Simulation summary

1. aluminum tantalum oxide AlTaO₄ in P4̄m2: PET-OMat-S (machine-learned potential) V/N 10.1 Å^3/atom [observed: AlTaO4 (C2/m): volume = 11.73 Å³/atom (diffraction)]
2. potassium lithium niobium oxide KLiNb₂O₆ in R32: PBE V/N 12.3 Å^3/atom
3. Bi1 Fe1 La1 O6 Sc1 in R3: r2SCAN (remark: not the ground state) V/N 12.9 Å^3/atom
4. sodium bismuth telluride NaBiTe₂ in Fdd2: MACE-MPA-0 (machine-learned potential) V/N 34.3 Å^3/atom
5. AlB7P8 in Imm2: GFN1-xTB (tight binding) V/N 16.5 Å^3/atom
6. Cl2 Mn1 Na4 Te2 in I4/mmm: SevenNet-l3i5 (machine-learned potential) (remark: not the ground state) V/N 26.7 Å^3/atom
7. RuNiCu2 in Cm, +2% biaxial strain in the (100) plane: PET-OMat-S (machine-learned potential) V/N 12.5 Å^3/atom
8. Ge3 S5 Se1 in P3m1: PBE+D3(BJ) V/N 19.8 Å^3/atom
9. lanthanum cobalt tin oxide La₂CoSnO₆ in P4/mmm: PBEsol V/N 12.3 Å^3/atom
10. B2 RhAl, external pressure of 3 GPa: r2SCAN V/N 13.0 Å^3/atom
11. Mo₂RhPt intermetallic in P3m1: MACE-MPA-0 (machine-learned potential) V/N 15.4 Å^3/atom
12. TaSbO5 in Pmc21: PBEsol V/N 13.8 Å^3/atom
13. titanium tantalum niobium carbide Ti₃TaNb₂C₆ in P2/m: PET-OMat-S (machine-learned potential) V/N 10.8 Å^3/atom
14. hexagonal ZnTe in P6₃mc, biaxial ε∥ = +3%, (0001) plane: PET-MAD-S 1.6 (machine-learned potential) V/N 29.8 Å^3/atom [observed: unstrained ZnTe (P63mc): volume = 27.59 Å³/atom (diffraction)]
15. rutile WO₂ in P4₂/mnm: PBEsol V/N 10.9 Å^3/atom [observed: WO2 (P21/c): volume = 11.09 Å³/atom (diffraction)]
16. C3 Si5 in Pm, external pressure of 3 GPa: PBEsol V/N 11.3 Å^3/atom
17. C1 N1 Ti1 W1 in P3m1, -2% strain applied along the [0001] axis: PET-OMat-S (machine-learned potential) V/N 10.2 Å^3/atom
18. As3 B2 Sc1 in P3̄m1: LDA V/N 15.3 Å^3/atom
19. B1 In1 N1 P1 in P3m1: MACE-MPA-0 (machine-learned potential) V/N 14.2 Å^3/atom
20. CdZn3Se2Te2 in Pm, at 1.5 GPa: PBEsol V/N 25.7 Å^3/atom
21. ordered Na₀.₅Li₀.₅S in P6₃/mmc: LDA V/N 17.9 Å^3/atom
22. rock-salt CaS in Fm-3m, at 0.5 GPa: PET-MAD-S 1.6 (machine-learned potential) V/N 23.0 Å^3/atom [observed: CaS (Fm-3m) at ambient pressure: volume = 23.03 Å³/atom (diffraction)]
23. magnesium cadmium zinc oxide MgCdZn₂O₄ in P3m1, biaxial ε∥ = -1%, (0001) plane: PET-OMAD-S (machine-learned potential) V/N 12.7 Å^3/atom
24. Ru2NbVN4 in Cm: PET-OMAD-S (machine-learned potential) V/N 9.7 Å^3/atom